C2N2S2Sn (P-1) by r²SCAN+rVV10 -> volume per atom 19 Å^3/atom; vs measured: volume 19.85 Å³/atom (diffraction)
monoclinic GaTe (C2/m) by r²SCAN+D3(BJ) -> volume per atom 30 Å^3/atom; vs measured: volume 29.94 Å³/atom (diffraction)
Ag2CdGeS2Se2 (C2) by r2SCAN meta-GGA -> volume per atom 25 Å^3/atom
SbGa3NAs3 (Pm) by WC -> volume per atom 21 Å^3/atom
boron phosphide (P-6m2), -3% uniaxial strain parallel to [1-100] by GFN1-xTB (tight binding) -> volume per atom 16 Å^3/atom; vs measured: unstrained BP (F-43m): volume 11.77 Å³/atom (diffraction)
O4SiSn (C2221) by r2SCAN meta-GGA -> volume per atom 16 Å^3/atom
Fe3InSn2 (P6/mmm) by optPBE-vdW (remark: not the ground state) -> volume per atom 18 Å^3/atom
β-mercury sulfide (F-43m) by rMS-RPBEl -> volume per atom 27 Å^3/atom; vs measured: volume 25.05 Å³/atom (diffraction)
C6HfMoSi4 (Pmm2) by MACE-MPA-0 (machine-learned potential) -> volume per atom 12 Å^3/atom
Hf5Sn2Ti (I4/mmm) by DFT-LDA -> volume per atom 20 Å^3/atom
BrHSTl2 (P4mm) by HSE06 hybrid DFT -> volume per atom 28 Å^3/atom
InO2Pd (R-3m) by r2SCAN meta-GGA -> volume per atom 14 Å^3/atom
AgAuSn8 (C222) by vdW-DF-cx -> volume per atom 26 Å^3/atom
LaAgMo2O8 (I-4) by HSE06 hybrid DFT -> volume per atom 14 Å^3/atom
rock-salt zirconium carbide (Fm-3m), +2% uniaxial strain parallel to [111] by rSCAN -> volume per atom 13 Å^3/atom; vs measured: unstrained ZrC (Fm-3m): volume 12.98 Å³/atom (298 K, diffraction)
Zn3CdAs8 (P-3m1) by r2SCAN meta-GGA -> volume per atom 20 Å^3/atom
rubidium hexachlorostannate (R-3) by PET-OMat-S (machine-learned potential) -> volume per atom 32 Å^3/atom; vs measured: Rb2SnCl6 (Fm-3m): volume 28.94 Å³/atom (diffraction)
Cu2GaInTe4 (I-42m) by r2SCAN meta-GGA -> volume per atom 29 Å^3/atom
MoN2 (P-6m2), at 16 GPa by DFT (PBEsol) -> volume per atom 9 Å^3/atom
Co4HfNbSi4 (Cmmm), +1.6% uniaxial strain parallel to [100] by HSE12s -> volume per atom 13 Å^3/atom
K2LiSb (F-43m) by DFT (PBEsol) -> volume per atom 29 Å^3/atom
BaCaCu4Si4N2 (Cmmm) by HSE12 -> volume per atom 16 Å^3/atom
Ag2CuSn (P4/mmm) by HSE06 hybrid DFT -> volume per atom 18 Å^3/atom
AgCsRbSb (Ama2), -1.5% isotropic strain within the (001) plane by DFT (PBEsol) -> volume per atom 38 Å^3/atom
SeTe2 (P63mc), pressurized to 3 GPa by rVV10 -> volume per atom 29 Å^3/atom
HgSTe4Zn4 (R3m) by DFT (PBEsol) -> volume per atom 27 Å^3/atom
Hf2S2Se2Te2Zr (C2/m) by r²SCAN+D3(BJ) -> volume per atom 27 Å^3/atom
Ga2N7Sc2Y3 (I4/mmm) by HSE12s -> volume per atom 12 Å^3/atom
In3ScSe4Te2 (Cm) by MACE-MPA-0+D3(BJ) (machine-learned potential) -> volume per atom 29 Å^3/atom
Ge8Si3Sn (Pmm2) by DFT (PBEsol) -> volume per atom 23 Å^3/atom
NiPtSi (P3m1), +3.6% uniaxial strain parallel to [1-100] by DFT (PBEsol) -> volume per atom 13 Å^3/atom
BeSn2Te4Zn (C2/m) by r2SCAN meta-GGA -> volume per atom 27 Å^3/atom